Calculated properties

crystal, symmetry, system, method, remark, result, experiment
Hf3Ti3C4, P3m1, -, MACE-MPA-0 (machine-learned potential), -, atomic volume 14.0 Å³/atom, -
cubic tin hafnium ruthenium oxide (Sn₂HfRuO₆), Fm3̄m, -, DFT-PBE, -, electronic density of states near the Fermi level (within about 0.2 eV) 0.292 states/eV per atom; spin polarization P close to the Fermi level -85.46 %; maximum spin magnetic moment on a single atom 1.358 μB, -
trigonal ordered AlAs₀.₅Sb₀.₅, P3m1, "-3% biaxial strain parallel to (0001), zero out-of-plane strain", DFT (r2SCAN), without LO-TO splitting, highest-frequency Γ mode without LO–TO splitting 397 cm^-1, -
tetragonal intermetallic RhPtAl₂, P4/mmm, (001)-plane biaxial strain: -0.75%, PW91, -, electronic density of states near the Fermi level (within about 0.2 eV) 0.444 states/eV per atom; ⟨v_F⟩ 5.446 10⁵ m/s; ΔE vs. the undeformed cell 1.609 meV atom⁻¹; mean in-plane stress (negative in compression) -2.259 GPa, -
tetragonal ordered Zr₀.₅Ti₀.₅N, P4/mmm, -, DFT (r2SCAN), -, atomic volume 10.9 Å³/atom, -
tetragonal intermetallic Ti₂TaRu₃, P4/mmm, -, DFT-PBE, -, enthalpy of formation -0.61 eV atom⁻¹, -
trigonal intermetallic CoAuIn₃, P3m1, -, DFT (LDA), -, density ρ 10.67 g/cm^3; mean NN distance 2.664 Å; a-axis length 4.448 Å; cell parameter along the c axis 5.452 Å; d_avg (In site to first-shell neighbours) 2.861 Å, -
L12 TiNi3, Pm-3m, -, SevenNet-l3i5 (machine-learned potential), -, longitudinal acoustic velocity (polycrystalline average) 6.372 km s⁻¹; isotropic aggregate V_S 3.046 km s⁻¹; θ_D^el 449.0 K, -
orthorhombic copper germanium selenide, -, -, DFT-PBEsol, -, atomic volume 21.3 Å³/atom, "Cu2GeSe3 (Cc): volume 21.48 Å³/atom (293 K, diffraction)"
orthorhombic antimony, Cmce, -, LAK, -, electronic density of states near the Fermi level (within about 0.4 eV) 0.184 states/eV per atom, -
tetragonal intermetallic MnWAl₂, P4/mmm, -, PET-OMat-S (machine-learned potential), -, wavenumber of the lowest-lying optical phonon at the Brillouin zone centre (negative if imaginary) 137.1 cm^-1, -
MnNi2Ge2, Cmcm, +1.8% shear strain between [010] and [100], DFT-PBE, -, electronic density of states near the Fermi level (within about 0.2 eV) 0.437 states/eV per atom; spin polarization P close to the Fermi level 6.01 %; maximum spin magnetic moment on a single atom 3.481 μB; ΔE vs. the undeformed cell 0.691 meV atom⁻¹; shear component of the stress tensor 0.874 GPa, -
MgAg2, Immm, -, EAM (force field), doubtful: it relaxed to a cell whose proportions differ from the given one's by over 8%; without LO-TO splitting, highest-frequency Γ mode without LO–TO splitting 264 cm^-1, -
cubic magnesium copper oxide (Mg₃CuO₄), Pm3̄m, -, DFT-PBE, -, atomic volume 9.6 Å³/atom, -
Ruddlesden-Popper strontium orthotitanate, I4/mmm, -, DFT-PBEsol, -, enthalpy of formation -3.18 eV atom⁻¹, "formation enthalpy -3.387 eV/atom (298 K, Kubaschewski's thermochemical tables)"
wurtzite AlN, P63mc, at 3 GPa, PW91, -, total (electronic + ionic) dielectric constant 8.5, AlN (P63mc) at ambient pressure: static permittivity 8.7 (at 10 GHz)